Within PET-OMAD-S (machine-learned potential), T-YNbO$_4$ is found to have a mean atomic volume of 12.1 A^3/atom. Experiment gives YNbO4 (C2/c) a volume of 12.22 Å³/atom (diffraction).
Within PBE, HgAl$_5$ (P2/m) is found to have a mean atomic volume of 18.0 A^3/atom.
AuBiSe$_2$ (P3m1) (at a pressure of 2 GPa) was studied in PBEsol, where its mean atomic volume equals 26.9 A^3/atom.
Cd$_3$NSb (Pmmm) was studied in PBE, where its mean atomic volume equals 22.3 A^3/atom.